First-principles data

Formula; Space group; Case; Functional; Remark; Result; measured
Al2PAs; Pmc21; -; LAK; doubtful: it includes the strain energy of another functional's geometry; heat of formation -0.66 eV/atom; -
RuIrSi2; P4/mmm; -; PET-OMAD-S (machine-learned potential); -; volume per atom 12.7 Å³ per atom; -
NbSSe; R3m; sheet, 4 layers; optB86b-vdW; -; DOS near EF (about ±0.2 eV) 0.867 states/eV per atom; -
PdTeSe; P3m1; -; PBE+D3(BJ); -; DOS near EF (about ±0.4 eV) 0.474 states/eV per atom; -
In4ScAlN6; Cm; -; HSEsol; -; calculated band gap 1.62 eV; -
lanthanum lutetium oxide; P21/m; (100) slab, film thickness 11.9 Å; PBE; -; calculated direct band gap 3.324 eV; LaLuO3 (Pnma): optical gap 5.6 eV (at an unstated temperature, on a single crystal)
monoclinic zirconium(IV) oxide; P21/c; (010) slab, film thickness 10.4 Å; LDA; doubtful: the cell's symmetry or starting geometry may have kept it from a lower structure; IP 3.81 eV; -
Mg2CdZn3O6; C2; -; HSE06; -; calculated band gap 2.69 eV; -
PbSnSTe; R3m; (11-20) slab, film thickness 8.8 Å; HSE06@PBE; -; calculated direct band gap 1.538 eV; -
Tl2ClI; Amm2; sheet, 1 layer; PBEsol; doubtful: it includes the strain energy of another functional's geometry; heat of formation -0.76 eV/atom; -
CsNaAu2; P4/mmm; (110) slab, film thickness 5.6 Å; PBEsol; doubtful: it includes the strain energy of another functional's geometry; specific surface energy 0.34 J m⁻²; -
AuAgAl; R3m; (11-20) surface, 5.9 Å film; RPBE; -; DOS near EF (about ±0.2 eV) 0.310 states/eV per atom; -
ThRu2B2; Fddd; (001) slab, film thickness 10.0 Å; PBEsol; -; specific surface energy 2.44 J m⁻²; -
Mn2Co; Fmmm; -; PBEsol; -; "DOS near EF (about ±0.2 eV) 1.887 states/eV per atom; ⟨vF⟩ 2.133 10⁵ m/s; spin polarisation in the vicinity of the Fermi level 12.35 %; maximum spin magnetic moment on a single atom 1.646 Bohr magnetons"; -
BiSbSeTe2; P21/m; two-dimensional crystal, 2-layer-thick film; HSEsol; -; calculated band gap 0.82 eV; -
HfTiVN3; P3m1; -; PET-OMat-S (machine-learned potential); -; "stiffness matrix element C44 169.6 GPa; polycrystalline Poisson's ratio ν (Hill average) 0.258; longitudinal wave velocity of the polycrystalline aggregate 6.943 km s⁻¹; transverse sound velocity vt of the polycrystalline aggregate 3.966 km s⁻¹; θD from the mean sound velocity 606.5 K"; -
Y4AsPS3; P-6m2; -; PBEsol; -; "arithmetic mean of the Voigt and Reuss shear moduli 32.76 GPa; Young's modulus (Voigt–Reuss–Hill average) 85.23 GPa; stiffness matrix element C11 121.6 GPa; stiffness matrix element C12 64.81 GPa; stiffness matrix element C13 33.63 GPa; stiffness matrix element C33 135.8 GPa"; -
W4MoN5; Amm2; -; r²SCAN; -; DOS near EF (about ±0.4 eV) 0.521 states/eV per atom; -
GaAlN2; P3m1; (11-20) surface, 9.5 Å film; PBE; -; IP 5.80 eV; -
PbGe3O8; Immm; -; HSE06@PBE; -; "calculated maximum bandgap in the neighbourhood of the Fermi energy 2.141 eV; calculated highest occupied to lowest unoccupied eigenvalue gap 2.141 eV"; -
α-elemental iron; -; (110) slab, film thickness 4.0 Å; PW91; -; net magnetization 2.57 μB/atom; -
L12-ordered Au3Ag; -; -; AM05; -; "DOS near EF (about ±0.2 eV) 0.262 states/eV per atom; ⟨vF⟩ 10.59 10⁵ m/s"; -
sodium iron arsenide; P4/nmm; -; PBEsol; -; DOS near EF (about ±0.4 eV) 0.600 states/eV per atom; -
SiGe; Pmm2; (010) slab, 21.8 Å thick hydrogen-passivated film; PBE; -; calculated direct band gap 0.874 eV; -